compound	space group	case	theory	remark	ω_max(Γ) [1/cm]	lab value
TiSi	Cmmm	-1.5% biaxial strain in the (001) plane	DFT (PBEsol)	without LO-TO splitting	369	-
MgO	P6₃/mmc	-	DFT (PBEsol)	without LO-TO splitting	671	MgO (rocksalt, Fm-3m): highest zone-centre phonon 396 cm⁻¹ (single crystal, 300 K, infrared spectroscopic ellipsometry)
Ga2SeS	R3m	-	PBE+D3(BJ)	without LO-TO splitting	339	GaSe0.5S0.5 (alloy, layered hexagonal, P63/mmc): highest zone-centre phonon 340 cm⁻¹ (Raman spectroscopy)
ZrGeSi₂O₈	I4̄	-	SevenNet-0+D3(BJ) (machine-learned potential)	without LO-TO splitting	886	-
Ba2OTe	P3m1	-	SevenNet-0 (machine-learned potential)	without LO-TO splitting	279	-
Co2PtCu	Cm	-	MACE-MPA-0 (machine-learned potential)	without LO-TO splitting	226	-
MgZn3O4	Cm	-2.4% biaxial strain in the (100) plane	rigid-ion Morse (force field)	without LO-TO splitting	674	-
zinc-blende InP	F-43m	+0.8% uniaxial strain along [001]	PET-OMat-S+D3(BJ) (machine-learned potential)	without LO-TO splitting	296	unstrained InP (zinc blende (B3), F-43m): highest zone-centre phonon 306.9 cm⁻¹ (confocal micro-Raman)
rhombohedral graphite (C)	R3̄m	ε_biax = +1.5% in the (0001) plane	vdW-DF-cx	without LO-TO splitting	1499	unstrained C (diamond, Fd-3m): highest zone-centre phonon 1332 cm⁻¹ (single crystal, Raman)
In2HfNbSi2	P-3m1	-	SevenNet-0 (machine-learned potential)	without LO-TO splitting	211	-
CoAl₂	I4/mmm	-	r2SCAN meta-GGA	without LO-TO splitting	475	-
Cu2AlGaO4	P-3m1	-	r2SCAN meta-GGA	without LO-TO splitting	795	-